[B3PW91] zinc-blende BN, at 16 GPa: calculated band gap = 6.39 eV; vs experimental value: BN (zinc blende, F-43m) at ambient pressure: band gap = 6.2 eV (soft x-ray emission spectroscopy)
[GW (G0W0@PBE)] tetragonal O3 Pb1 Ti1 in #99: calculated smallest direct gap = 3.795 eV
[DFT (r2SCAN)] SrSi2 in P-3m1 (remark: without LO-TO splitting): highest zone-center phonon = 416 cm⁻¹
[DFT-PBEsol] LiPdAl2 in Fm-3m: density of states within about 0.2 eV of the Fermi level = 0.224 states/eV per atom, mean Fermi velocity = 10.73 10⁵ m/s, shear modulus (Hill average) = 61.57 GPa, Young's modulus (Hill average) = 156.6 GPa, elastic constant C11 = 151.9 GPa, elastic constant C12 = 95.28 GPa
[DFT (LDA)] rock-salt SrS in Fm-3m: calculated band gap = 2.21 eV; vs experimental value: band gap = 4.1 eV (298 K)
[DFT-PBEsol] zinc-blende CdSe, +1.6% (111) biaxial strain: volume = 28.7 Å³ per atom; vs experimental value: unstrained CdSe (P63mc): volume = 28.05 Å³/atom (diffraction)
[WC] cubic As1 Co1 Ti1 in #216, fixed TiCoSb cell: electron effective mass = 3.19 electron masses
[DFT (LDA)] orthorhombic Mo2 Nb1 W1 in #65: density of states within about 0.2 eV of the Fermi level = 0.457 states/eV per atom, mean Fermi velocity = 7.571 10⁵ m/s
[GFN1-xTB (tight binding)] 3C-SiC, under biaxial strain of +4.5% in the (110) plane, other dimensions fixed: hole mass (harmonic mean over directions) = 0.750 m_e, energy relative to the unstrained cell = 66.26 meV/atom, mean in-plane stress, positive in tension = 19.02 GPa; vs experimental value: unstrained SiC (3C, F-43m): hole mass = 0.45 m_e
[WC] Mg3Sb2 in P-3m1, -1% uniaxial strain along [11-20]: calculated smallest direct gap = 1.109 eV
[DFT-PBE] D022 VAl3 in #139 (remark: doubtful): density of states within about 0.2 eV of the Fermi level = 0.199 states/eV per atom
[r2SCAN+SOC] tetragonal As1 Si1 W1 in #129: volume = 15.4 Å³ per atom